Simulation summary

DFT (PBEsol) run on Zr₂CuGe (No. 123) finished: elastic modulus C13 = 117.4 GPa, elastic modulus C33 = 175.4 GPa, elastic modulus C44 = 75.78 GPa, Poisson's ratio from the Hill-averaged bulk and shear moduli = 0.381, longitudinal sound velocity vl (polycrystalline) = 4.781 km s⁻¹, polycrystalline shear wave velocity = 2.097 km s⁻¹
DFT (PBEsol) run on perovskite MgGeO₃ finished: average volume per atom = 9 Å3/atom [observed: MgGeO3 (C2/c): volume 10.88 Å³/atom (293 K, diffraction)]
SevenNet-l3i5 (machine-learned potential) run on PtAu₂ (No. 12) finished: frequency of the lowest Γ-point optical mode (negative values denote imaginary frequencies) = 55.29 cm⁻¹
mBEEF run on HfRu₂Ti (No. 123) finished: electronic density of states near the Fermi level (within about 0.2 eV) = 0.223 states/eV per atom
HISS run on α-B (R-3m), +2.4% biaxial strain in the (0001) plane finished: calculated minimum direct band gap = 3.209 eV [observed: B (amorphous): smallest direct gap 1.38 eV (film, from spectral dependence of imaginary permittivity, optical constants)]
DFT (PBEsol) run on GeO₂ (No. 46), uniaxial strain ε = +1% along [100] finished: average volume per atom = 19 Å3/atom [observed: unstrained GeO2 (P42/mnm): volume 9.22 Å³/atom (diffraction)]
DFT (PBEsol) run on Sc₂IrPd (No. 123) finished: elastic modulus C13 = 128.2 GPa, elastic modulus C33 = 189.5 GPa, elastic modulus C44 = 65.47 GPa, Poisson's ratio from the Hill-averaged bulk and shear moduli = 0.345, longitudinal sound velocity vl (polycrystalline) = 4.738 km s⁻¹, polycrystalline shear wave velocity = 2.303 km s⁻¹
MACE-MPA-0 (machine-learned potential) run on TaVCu₆Zn₄ (No. 139) finished: Hill shear modulus = 41.39 GPa, Young's modulus (Voigt–Reuss–Hill average) = 111.3 GPa, highest Γ-point phonon frequency of the simulation cell = 208.5 cm⁻¹, energy relative to the composition-weighted average of TaCu₃Zn₂ and VCu₃Zn₂ in their P4/mmm forms = -2.852 meV per atom, Poisson's ratio from the Hill-averaged bulk and shear moduli = 0.345, longitudinal sound velocity vl (polycrystalline) = 4.377 km s⁻¹